Calculated properties

GaAl3O6 (space group R3), neutral Al vacancy (site 1 of 3), 40-atom cell by GGA-PBE => net spin moment of the cell 3 μB, largest spin moment on one atom 0.456 μB
ordered ZnS0.5Se0.5 (space group R3m, No. 160), (11-20)-oriented surface, 5.8 Å film by HSE06@PBE => theoretical band gap 3.14 eV
Mg1 O1, (110) film, about 12 Å thick by HSE06@PBE => electron affinity 2.27 eV
2H-SnS2 (space group P-3m1), sheet, 4 layers by r2SCAN+D3(BJ) => ionization potential 6.94 eV [measured: SnS2 (P-3m1): ionisation energy 6.44 eV (single crystal, 300 K, slight surface contamination, possible band bending, XPS)]
zinc-blende GaP (space group F-43m), (110) surface, 5.8 Å film by GGA-PBEsol => ionization potential 5.38 eV [measured: ionisation energy 5.95 eV ((110) face)]
Cu4 O1 Se1 (space group P-43m, No. 215), (110)-oriented surface, 9.9 Å film by GGA-PBEsol => surface energy 0.21 J/m²
Hf1 O4 Si1 (space group Ima2, No. 46) by r²SCAN (remark: doubtful: it includes the strain energy of another functional's geometry) => formation energy -3.24 eV per atom [measured: Hf1 O4 Si1 (I41/amd): formation enthalpy -2050 kJ/mol (powder, 298 K, drop solution calorimetry)]
In1 N1 (space group F-43m, No. 216), (110)-oriented surface, 5.3 Å film by GGA-PBEsol => mean distance to the nearest neighbour 2.085 Å, distance between the film's outermost nuclei 3.640 Å, shortest distance between two atoms 2.057 Å